Simulation summary

Cs2AuBr7 (I4/mmm) / HISS / calculated largest gap near E_F: 2.398 eV / calculated energy separation between the highest filled and lowest empty states: 2.398 eV
Al6As5Sb (P-4m2) / optB86b-vdW / calculated largest gap near E_F: 1.104 eV / calculated energy separation between the highest filled and lowest empty states: 1.104 eV
CN (Pnnm), Se substituting for N, 1 in 32 / r2SCAN / calculated largest gap near E_F: 1.575 eV / calculated energy separation between the highest filled and lowest empty states: 1.575 eV
Sc4InAl2N7 (Cm), neutral In-on-Sc antisite (site 1 of 4), 42-atom cell / RS-DDH / calculated largest gap near E_F: 2.172 eV / calculated energy separation between the highest filled and lowest empty states: 2.172 eV
Pd2SeS3 (P2_1), neutral missing sulfur atom (site 1 of 3), 24-atom cell / HSE06 / calculated largest gap near E_F: 0.817 eV / calculated energy separation between the highest filled and lowest empty states: 0.817 eV
CuGaCl2I2 (P1), neutral Ga vacancy, 36-atom cell / r2SCAN+rVV10 / calculated largest gap near E_F: 1.403 eV / calculated energy separation between the highest filled and lowest empty states: 0.021 eV
Ti3SrBa2O9 (Cm), substitutional yttrium impurity at the barium site, 1 in 4 / optB88-vdW / calculated largest gap near E_F: 2.199 eV / calculated energy separation between the highest filled and lowest empty states: 0.000 eV
Cd2BeO3 (Cmc2_1), substitutional mercury impurity at the cadmium site, 1 in 16 / HSE06 / calculated largest gap near E_F: 1.991 eV / calculated energy separation between the highest filled and lowest empty states: 1.991 eV
Sn2As2Se5 (P-3m1), substitutional sulfur impurity at the selenium site (next to 3 As), 1 in 20 / HSE06 (remark: doubtful: the cells may differ in a second way, such as a distortion that only some of them made, so their differences needn't come from the stated change) / calculated largest gap near E_F: 0.360 eV
Ga7AlP2As6 (R3m), Zn substituting for Ga (site 4 of 7), 1 in 21 / r2SCAN / calculated largest gap near E_F: 1.221 eV / calculated energy separation between the highest filled and lowest empty states: 0.000 eV
ringwoodite (Mg2SiO4), substitutional strontium impurity at the magnesium site, 1 in 8 / HISS / calculated largest gap near E_F: 7.053 eV / calculated energy separation between the highest filled and lowest empty states: 7.053 eV; vs observed: undoped Mg2SiO4 (Pnma): optical gap 8.4 eV (optical absorption and reflectivity)
GeAs2Te4 (R-3m), substitutional iron impurity at the germanium site, 1 in 4 / HSE06 / calculated largest gap near E_F: 0.671 eV / calculated energy separation between the highest filled and lowest empty states: 0.671 eV / cell spin magnetic moment: 4 μB / largest local magnetic moment (spin contribution): 3.454 μB
AlGa5P4As2 (Pm), substitutional silicon impurity at the phosphorus site (site 1 of 4), 1 in 8 / r2SCAN+D3(BJ) / calculated largest gap near E_F: 1.287 eV / calculated energy separation between the highest filled and lowest empty states: 0.000 eV
Sc2O2ClBr, 2D sheet / r2SCAN+D3(BJ) / calculated largest gap near E_F: 3.751 eV / calculated energy separation between the highest filled and lowest empty states: 3.751 eV
Mg8C8GeN15 (R3m), close pair / TM / calculated largest gap near E_F: 1.560 eV / calculated energy separation between the highest filled and lowest empty states: 0.763 eV
MgZrSi2O7 (C2) / PBEsol+SOC / calculated largest gap near E_F: 4.491 eV / calculated energy separation between the highest filled and lowest empty states: 4.491 eV